DFT results

Ti3Ta (space group Cmcm) by hybrid DFT (HSE06) => density of states within about 0.2 eV of the Fermi level 0.574 states/eV per atom
BaRh2Sn (space group R-3m), +1.5% uniaxial strain along [0001] by DFT-PBEsol => density of states within about 0.2 eV of the Fermi level 0.711 states/eV per atom, mean Fermi velocity 4.303 10⁵ m/s, energy relative to the unstrained cell 1.345 meV/atom, uniaxial stress, positive in tension 1.189 GPa
orthorhombic intermetallic Ni2AgAl3 (space group Cmmm) by DFT (LDA) => volume 12.6 Å³ per atom
tetragonal Ag2SiSn (space group P4/mmm) by SCAN+rVV10 => density of states within about 0.2 eV of the Fermi level 0.327 states/eV per atom
tetragonal BaSrLa4Zn2O10 (space group I422) by r2SCAN+D3(BJ)-ATM => hole mass (harmonic mean over directions) 1.064 m_e, highest zone-centre vibration of the computed cell 638.9 cm⁻¹, energy of mixing from BaLa2ZnO5 and SrLa2ZnO5 in the I4/mcm structure 0.712 meV/atom
orthorhombic Pb3SeTe2 (space group Immm), lattice parameters set to Ba3SeTe2 values by DFT-PBEsol => lowest optical phonon at the zone centre (negative if imaginary) -79.15 cm⁻¹
coesite (SiO2), +2.4% equibiaxial strain in (100) by hybrid DFT (HSE06) => calculated smallest direct gap 7.521 eV; vs measured: unstrained SiO2 (P42/mnm): optical gap = 8.75 eV (single crystal, 290 K, optical absorption threshold)
Sn4Si3C (space group P3m1), +2.25% biaxial strain in the (0001) plane by DFT (r2SCAN) => density of states within about 0.2 eV of the Fermi level 0.087 states/eV per atom, energy relative to the unstrained cell 11.72 meV/atom, mean in-plane stress, positive in tension 3.287 GPa